Computed values

DFT (PBEsol) predicts that CoNi3 in No. 166 has an electronic density of states near the Fermi level (within about 0.2 eV) of 1.215 states/eV per atom, an average Fermi velocity of 2.985 10⁵ m/s, a spin polarization near the Fermi level of -73.58 % and a maximum site-projected spin moment of 1.738 Bohr magnetons. Experiment gives CoNi3 (Fm-3m) an ordered moment of 1.9 μB (for Co, neutron diffraction).
DFT (PBE) gives PtRu2GaAl2 in No. 65 (at 2.5 GPa) a density of states at the Fermi energy of 0.217 states/eV per atom.
SevenNet-l3i5 (machine-learned potential) gives PtNi3Ge2Si2 in No. 99 (-2% biaxial strain in the (001) plane) a volume of 13.0 Å³ per atom.
DFT (PBE) predicts that Li4MnCo3O8 in No. 166 (-2% biaxial strain in the (0001) plane) has a maximum site-projected spin moment of 1.938 Bohr magnetons, an elastic strain energy of 8.253 meV/atom and an average in-plane stress (σxx + σyy)/2 (tensile > 0) of -8.076 GPa.
DFT (r2SCAN) predicts that Li4Co3OF8 in No. 8 (+2% biaxial strain in the (100) plane) has a longest F bond length in the first coordination shell of 2.214 Å and a (100) out-of-plane strain of -1.464 %.
DFT (PBEsol) gives GaPS2Se2 in No. 10 (remark: doubtful: it includes the strain energy of another functional's geometry) a formation energy from the elements of -0.19 eV/atom.
DFT (PBE) gives BaFe2PSb in No. 107 (on the lattice of BaFe2PAs) a calculated electronic band gap of 0.00 eV.
DFT (r2SCAN) gives face-centered cubic platinum a volume of 15.3 Å³ per atom. Experiment gives it a volume of 15.09 Å³/atom (diffraction).
DFT (PBEsol) predicts that a 2D sheet of LiBiBr4 (-0.5% biaxial strain in its plane) has an elastic strain energy of 0.210 meV/atom and an average in-plane stress (tensile positive) of -0.131 N/m.
DFT (PBE) predicts that MnMoGe2 in No. 4 has a volume of 14.8 Å³ per atom.
DFT (PBE) predicts that HfTiBN in No. 160 (+1% biaxial strain in the (0001) plane, other dimensions held) has an electronic density of states near the Fermi level (within about 0.2 eV) of 0.228 states/eV per atom, an average Fermi velocity of 4.131 10⁵ m/s, an elastic strain energy of 3.567 meV/atom and an average in-plane stress (σxx + σyy)/2 (tensile > 0) of 4.911 GPa.
PBE+U predicts that InFe2GaO5 in No. 15 has a formation energy from the elements of -1.83 eV/atom.
r²SCAN+D3(BJ) gives selenium in No. 152 (-2.4% biaxial strain in the (0001) plane) (remark: doubtful: it relaxed to a cell whose proportions differ from the given one's by over 8%) a volume of 25.9 Å³ per atom. In experiments on unstrained Se (P3221), the volume is 27.10 Å³/atom (diffraction).
r²SCAN+D3(BJ) predicts that Sb4S3Se3 in No. 6 (+1% uniaxial strain along [010]) has a direction-averaged hole mass mh (harmonic mean) of 0.846 mₑ.
DFT (PBEsol) predicts that Y5Sb3 in No. 193 (+2% uniaxial strain along [1-100], other dimensions held) has an average nearest-neighbor distance of 3.062 Å, a min. Y–1NN distance of 3.035 Å and a longest Y bond length in the first coordination shell of 3.914 Å.
DFT (PBE) gives RhCo3 in No. 25 (+1.5% uniaxial strain along [001]) an electronic density of states near the Fermi level (within about 0.2 eV) of 1.061 states/eV per atom, an average Fermi velocity of 2.852 10⁵ m/s, a spin polarization near the Fermi level of -35.51 %, a maximum site-projected spin moment of 1.784 Bohr magnetons, an elastic strain energy of 2.156 meV/atom and a σ_uniaxial (tensile > 0) of 3.884 GPa.
DFT (r2SCAN) gives PdAuAgBi in No. 166 an electronic density of states near the Fermi level (within about 0.2 eV) of 0.300 states/eV per atom.
DFT (PBEsol) predicts that ZrTiS4 in No. 11 has a density of 4.050 g/cm³, an average nearest-neighbor distance of 2.465 Å, a lattice parameter along the a axis of 6.402 Å, a b of 3.656 Å, a length of lattice vector c of 9.860 Å and a lattice parameter β (conventional cell) of 108.2 °.
DFT (PBE) predicts that TiNb2N3 in No. 12 has a lattice parameter along the a axis of 5.344 Å, a b of 9.242 Å, a length of lattice vector c of 5.351 Å, a density of 7.336 g/cm³, an average nearest-neighbor distance of 2.144 Å and a lattice parameter β (conventional cell) of 109.2 °.
MACE-MPA-0 (machine-learned potential) gives CuCd2ZnO4 in P3m1 a formation energy from the elements of -1.03 eV/atom.
revPBE+D3(BJ) predicts that AsGa3N4 in No. 156 has a formation energy from the elements of -0.07 eV/atom.
rev-vdW-DF2 predicts that CuSn3O4 in No. 99 has a volume of 16.8 Å³ per atom.
MACE-MPA-0 (machine-learned potential) predicts that Ti4IrCu3 in No. 123 has a volume of 14.6 Å³ per atom.
rSCAN gives Al2Mo in Fm-3m an electronic density of states near the Fermi level (within about 0.2 eV) of 0.516 states/eV per atom, an average Fermi velocity of 5.845 10⁵ m/s and a spin polarization near the Fermi level of -25.26 %.
DFT (PBE) predicts that Sn2GeSiO8 in No. 44 (-2.4% biaxial strain in the (001) plane) has a volume of 10.4 Å³ per atom.
DFT (LDA) predicts that ScAlN2 in No. 166 has a calculated min. direct gap of 1.417 eV.
DFT (PBEsol) gives akimotoite (magnesium metasilicate) in No. 148 a ΔE relative to C2/m of -136.9 meV/atom.
PBE+D3(BJ) gives InSbSe2 in No. 140 (remark: doubtful) an electronic density of states near the Fermi level (within about 0.2 eV) of 0.184 states/eV per atom.
AM05 gives Mg3ZnO4 in No. 221 a calculated min. direct gap of 3.086 eV.
MACE-MPA-0 (machine-learned potential) gives KLaZr2O6 in P4/mmm a minimum optical phonon frequency ω_min at the Γ point (imaginary modes negative) of -95.94 cm⁻¹.
DFT (PBE) gives Cd2ZnF6 in No. 71 (at 6 GPa) a conduction-band effective mass of 0.38 mₑ.
revPBE predicts that CeS in Fm-3m has an average Fermi velocity of 1.221 10⁵ m/s.